When beta-Si3N4 is calculated with r2SCAN, the volume is 10.4 Å³/atom. Measurements on it find a volume of 10.39 Å³/atom (150 K, diffraction).